Calculated properties

dhcp Pd (space group P6<sub>3</sub>/mmc); BEEF-vdW; cell volume per atom: 16 Å^3/atom [observed: Pd (Fm-3m): volume 14.71 Å³/atom (diffraction)]
F<sub>2</sub>HK<sub>3</sub> (space group P-3m1); HSE06+BSE; binding energy E<sub>b</sub> of the lowest-energy direct exciton: 1.785 eV; photon energy of the first optically allowed exciton resonance: 3.924 eV; n(589 nm) with excitonic effects: 1.661